| Crystal | Space group | System | Method | Remark | Result | experimental value |
|---|---|---|---|---|---|---|
| Ba2GaGeP (100) | P21/m, No. 11 | - | r2SCAN | - | surface energy per unit area 0.33 J m-2 | - |
| BiSb3S6 | P21/m, No. 11 | - | HSE06+D3 | - | computed band gap 1.28 eV | - |
| Rb2TcI4Br2 | I4/mmm | - | r2SCAN+rVV10 | - | crystallographic density D_x 4.68 g/cm3; energy relative to competing phases 7 meV/atom; E_coh 2.95 eV atom⁻¹ | - |
| ZrCl | Fm-3m, No. 225 | - | r2SCAN | - | formation energy from the elements -0.40 eV atom⁻¹ | ZrCl (R-3m): formation enthalpy = -63 kcal/mol (single crystal, 298.15 K) |
| Ni5Ge3 | C2/c, No. 15 | - | r2SCAN | - | incompressibility 177 GPa | - |
| CsCOF3 | P21/c, No. 14 | - | a fit to the RPA's screening (on r2SCAN's bands) | - | screening parameter μ 1.38 Å⁻¹ | - |
| PrMg2Ni8Pd | R-3m, No. 166 | - | r2SCAN | - | formation energy from the elements -0.22 eV atom⁻¹ | - |
| LiBiTe2 | R-3m, No. 166 | - | r2SCAN+rVV10 | - | shear modulus 21 GPa; Young's modulus E 52 GPa | - |
| Ba11Sr4ScO16 | I4/mmm, No. 139 | - | r2SCAN0 | - | total magnetic moment per atom 0.00 Bohr magnetons per atom | - |
| ilmenite-type ZnTiO3 | R-3 | - | G0W0 with spin-orbit coupling | - | computed band gap 5.07 eV | band gap = 3.06 eV |
| avicennite (Tl2O3) | - | spin-paired calculation | r2SCAN | - | formation energy from the elements -0.78 eV atom⁻¹ | Tl2O3 (Ia-3): formation enthalpy = -0.809 eV/atom (298 K) |
| TmAgW2O8 (010) | P2/c, No. 13 | - | HSE06, as a correction to r2SCAN | 4f levels left out | HSE06 electron affinity 3.67 eV; ionisation energy (IE) of the most stable crystal face calculated with HSE06 7.02 eV | - |
| YZr3N4 | Pm-3m | - | r2SCAN | - | surface energy of the easiest face's energetically favored termination at the upper limit of the N chemical potential 1.22 J m-2; work function Φ for the most stable facet and termination at the N-rich limit 1.60 eV | - |
| Na2HoMoO4(AsO4) | Ibca, No. 73 | - | r2SCAN | 4f moments left out | total magnetic moment per atom 0.00 Bohr magnetons per atom | - |
| Zr5Ge3 (0001) | P63/mcm, No. 193 | - | r2SCAN | on the Zr side of (0001), next to Zr | E_FS(H2O dissociation, adjacent fragments, r²SCAN) -3.87 eV | - |
| Co3InN | Pm-3m | (100) surface | r2SCAN | - | adsorption energy E_ads of H at the r2SCAN level -0.49 eV; adsorption energy E_ads of S at the r2SCAN level -1.526 eV; E_ads(H) − E_ads(S) (r2SCAN) 1.04 eV | - |
| In3AsSe6 | P-1 | neutral Se vacancy | HSE06+D3 | - | M_tot(with vacancy) − M_tot(pristine) 0.00 μ_B | - |
| Mg2Co3O8 | C2/m, No. 12 | - | r2SCAN | - | formation energy from the elements -1.69 eV atom⁻¹ | - |
| BaZnGeSe4 | Ama2 | - | HSE06 | - | computed lowest direct bandgap 2.63 eV; computed band gap with SOC 2.29 eV | band gap = 2.46 eV (powder) |
| Ba4Pd3 | C2/m | - | r2SCAN | - | volume 35.7 A^3/atom | - |
| Zr6N5 | C2/m, No. 12 | - | PBEsol | - | shear modulus 128 GPa; Young's modulus E 325 GPa | - |
| MgPdIn | F-43m | (111) surface | r2SCAN | on the Mg side of (111), O next to Mg, H to Pd | r2SCAN H2O* dissociation barrier 0.62 eV; DFT-r2SCAN transition-state energy for bond cleavage in H2O -0.135 eV; E_FS(H2O dissociation, adjacent fragments, r²SCAN) -0.91 eV | - |
| MgTe | F-43m | - | vdW-DF3-opt2 | - | total magnetic moment per atom 0.00 Bohr magnetons per atom | - |
| BaCdOTe | P63mc, No. 186 | - | HSE06+D3 | - | computed band gap 2.65 eV | - |
| CsCaCo4P4 | P4/mmm, No. 123 | spin-paired calculation | r2SCAN | - | computed band gap 0.00 eV | - |
| Cu2MgSiSe4 | Pmn21, No. 31 | - | an optimally tuned hybrid (PBE-based, with a spin-orbit correction) | - | offset of the lowest direct gap above the band gap, calculated with the optimally tuned hybrid 0.00 eV | - |
| AgCd2AlS4 | I-42m, No. 121 | - | HSE06 | - | total magnetic moment per atom 0.00 Bohr magnetons per atom | - |
| MgHg4O5 | I-4m2 | (116) surface | r2SCAN+rVV10 | - | surface energy per unit area 0.67 J m-2 | - |
| Gd2Ni2In | Cmmm | - | r2SCAN | - | volume 20.7 A^3/atom | - |
| MgHf3O | Cmcm, No. 63 | - | r2SCAN | - | crystal elongation from the Wulff construction 1.09; Wulff shape flatness 1.024; dominant facet family's share of the equilibrium crystal shape (ECS) area 31 %; area-weighted mean surface energy from the Wulff construction 1.67 J m-2; energy of formation for a particle 5 nanometres in size -0.784 eV atom⁻¹; Wulff crystal sphericity 0.95 | - |
| Mg6HfS8 | Fm-3m, No. 225 | - | HSE06 | - | computed band gap 3.38 eV | - |
| Cu24PdTi4Mo3Se32 | I-42m, No. 121 | - | r2SCAN | - | volume 21.9 A^3/atom | - |